{"compound": "AlInP2 (aluminum indium phosphide)", "space_group": "No. 31", "method": "r²SCAN", "volume [Å³/atom]": 23}
{"compound": "Zr2InN (zirconium indium nitride)", "space_group": "No. 166", "method": "LDA", "volume [Å³/atom]": 17}
{"compound": "MgLiSeCl", "space_group": "No. 160", "method": "PBEsol", "volume [Å³/atom]": 24}
{"compound": "Ag2SbGaO4", "space_group": "No. 164", "method": "HSE06", "volume [Å³/atom]": 14}
{"compound": "intermetallic Y6Pd2LiAg3", "space_group": "No. 107", "method": "r²SCAN+SOC", "volume [Å³/atom]": 23}
{"compound": "intermetallic NbIrTiAl", "space_group": "No. 216", "method": "LDA", "remark": "not the ground state; doubtful", "volume [Å³/atom]": 15}
{"compound": "Hf2Zr2S5Te3", "space_group": "Pm", "method": "HSE06+D3(BJ)", "volume [Å³/atom]": 24}
{"compound": "Cd4Se3Te", "space_group": "No. 6", "method": "LDA", "volume [Å³/atom]": 28}
{"compound": "ZnIn2O4 (zinc indium oxide)", "space_group": "No. 74", "method": "PET-OMat-S (machine-learned potential)", "volume [Å³/atom]": 13}
{"compound": "CdAs2 (cadmium arsenide)", "space_group": "No. 98", "method": "SevenNet-0 (machine-learned potential)", "volume [Å³/atom]": 26}
{"compound": "AlGeP", "space_group": "No. 8", "method": "r²SCAN", "volume [Å³/atom]": 21}
{"compound": "intermetallic Mg2CoCu3", "space_group": "No. 166", "method": "r²SCAN-L", "volume [Å³/atom]": 14}
{"compound": "1T-NbSe2", "space_group": "P-3m1", "system": "at 2 GPa", "method": "GFN1-xTB (tight binding)", "volume [Å³/atom]": 17, "lab value": "NbSe2 (P-6m2) at ambient pressure: volume = 22.24 Å³/atom (diffraction)"}
{"compound": "wurtzite AlN", "space_group": "P63mc", "method": "r²SCAN+rVV10", "volume [Å³/atom]": 10, "lab value": "volume = 10.43 Å³/atom (diffraction)"}
{"compound": "ScBiO3 (scandium bismuth oxide)", "space_group": "No. 9", "system": "+3% biaxial strain parallel to (100)", "method": "r²SCAN", "volume [Å³/atom]": 14, "lab value": "unstrained ScBiO3 (C2): volume = 13.73 Å³/atom (diffraction)"}
{"compound": "intermetallic MnCoPtNi", "space_group": "No. 47", "method": "MACE-MPA-0 (machine-learned potential)", "volume [Å³/atom]": 13}